Calculated properties

compound	symmetry	case	theory	remark	result	measured
NbSi<sub>2</sub>	-	thin (0001)-oriented layer, t ≈ 9 Å, outermost Nb atoms replaced with Ta	r2SCAN meta-GGA	-	DOS within ~0.2 eV of E<sub>F</sub> 0.707 states/eV per atom	-
monoclinic ordered In<sub>0.375</sub>Ga<sub>0.125</sub>Al<sub>0.5</sub>P<sub>0.75</sub>As<sub>0.25</sub>	#6	-	PET-OMat-S+D3(BJ) (machine-learned potential)	-	formation energy from the elements -0.3 eV/atom	-
PbS	-	freestanding sheet	GGA-PBEsol	-	unit-cell edge length a 4.170 Å; average distance from each atom to its closest neighbor 2.665 Å; thickness between the outermost atoms 2.797 Å; mean interatomic distance between sulfur and its 5 nearest neighbouring atoms 2.894 Å	-
rhombohedral ordered Ga<sub>0.5</sub>Al<sub>0.5</sub>As<sub>0.5</sub>Sb<sub>0.5</sub>	#160	Zn on the Al site (Zn<sub>Al</sub>), 1 out of 7	DFT-LDA	-	computed largest spacing between adjacent energy levels near the Fermi level 0.490 eV; computed E<sub>LUMO</sub> − E<sub>HOMO</sub> 0.000 eV	-
wurtzite InSb	-	-	GGA-PBEsol	-	V/N 35 A^3/atom	InSb (F-43m): volume = 33.98 Å³/atom (diffraction)
monoclinic BiSbTe<sub>3</sub>	#10	freestanding sheet, 1-layer-thick film	PBE0@PBE	-	ionization potential 5.6 eV	-
Fe3Ni2	R-3m	(0001) surface, 8.1 Å film	WC	-	vacuum work function 3.4 eV	-
trigonal ordered PbBr<sub>0.5</sub>I<sub>1.5</sub>	#156	neutral Pb vacancy (V<sub>Pb</sub>) (next to 3 Br and 3 I), 24 atoms/cell	vdW-DF-cx	doubtful: the moment doesn't fit the electron count, so bands are partly filled on this k-mesh	total magnetization of the cell 1.845 μ_B; largest single-site spin moment (m<sub>max</sub>) 0.180 μ_B	-
(10-10)-oriented wurtzite CdS surface	-	10.9 Å thick layer	HSE06@PBE	-	computed minimum vertical band gap 2.295 eV	bulk CdS (P63mc): band gap = 2.42 eV (bulk)
WGeSi	-	thin (110)-oriented layer, t ≈ 12 Å, outermost Ge atoms replaced with Pt	GGA-PBE	-	average distance from each atom to its closest neighbor 2.611 Å; thickness between the outermost atoms 9.719 Å; nearest-neighbour separation between a substitutional atom and the host film 2.674 Å	-
tetragonal ordered SrZr<sub>0.5</sub>Ti<sub>0.5</sub>O<sub>3</sub>	#87	neutral Zr-on-Sr antisite defect (Zr<sub>Sr</sub>), 40-site supercell, all Δμ = 0 relative to the elemental phases	GGA-PBEsol	doubtful	defect formation enthalpy ΔH<sub>f</sub> 2.4 eV	-
(100)-oriented monoclinic SnSi<sub>2</sub> surface	#12	12.3 Å film with H-terminated surfaces	HSE06 hybrid DFT	-	ionization potential 4.8 eV	-
M'-YTaO<sub>4</sub>	#13	Hf on the Y site (Hf<sub>Y</sub>), doped with 25% hafnium	HSEsol	doubtful: a missing or small moment may come from starting with too little spin, or none	computed largest spacing between adjacent energy levels near the Fermi level 4.759 eV; computed E<sub>LUMO</sub> − E<sub>HOMO</sub> 0.000 eV; total magnetization of the cell 0.000 μ_B; largest single-site spin moment (m<sub>max</sub>) 0.001 μ_B	YTaO4 (P2/c): optical gap = 5.1 eV (at an unstated temperature, from absorption and luminescence, on a powder)
(110)-oriented orthorhombic ordered Ge<sub>0.5</sub>Si<sub>0.5</sub>O<sub>2</sub> surface	#20	5.0 Å thick layer	HSE06@PBE	-	ionization potential 9.8 eV	-
CsCl-type ScAg	-	Ti on the Sc site (Ti<sub>Sc</sub>), 1 out of 16	GGA-PBE	-	DOS within ~0.4 eV of E<sub>F</sub> 1.071 states/eV per atom	-
6H-ZnS	-	-	PBE+D4	-	computed band gap 2.2 eV	band gap = 3.84 eV (6H)